formula & symmetry & experiment & functional & average volume per atom [Å³ per atom] \\
\hline
YPd4Ge & Pmma & - & r²SCAN & 17.2 \\
Bi4O5F2 & P-1 & - & r²SCAN & 17.6 \\
PbVOF5 & Pbcm & - & r²SCAN & 13.9 \\
La4AgAu3 & Pm & - & r²SCAN & 27.8 \\
K3Mo2O7Br & P63/mmc & - & r²SCAN & 18.7 \\
CaCu3Mn3RuO12 & R-3 & - & r²SCAN+U & 9.7 \\
BaZnSn2F8 & P-1 & - & r²SCAN+rVV10 & 15.3 \\
K3PbMn2Cl9 & P-3m1 & - & r²SCAN+U+rVV10 & 28.2 \\
Li5Cu(PO4)(P2O7) & P-1 & - & r²SCAN+U & 11.0 \\
Y3TaO7 & P1 & Y3TaO7 (C2221): volume = 13.17 Å³/atom (diffraction) & r²SCAN & 13.6 \\
MgPtAuIn & P4mm & - & r²SCAN & 17.6 \\
Sr15Pd5O24 & R32 & - & r²SCAN & 14.6 \\
KOH·H2O & P21/c & - & r²SCAN & 10.2 \\
Zn3Al & C2/m & - & r²SCAN & 14.9 \\
Zr6FePt2 & Amm2 & - & r²SCAN & 19.6 \\
VRhB3 & Cmcm & - & r²SCAN & 8.6 \\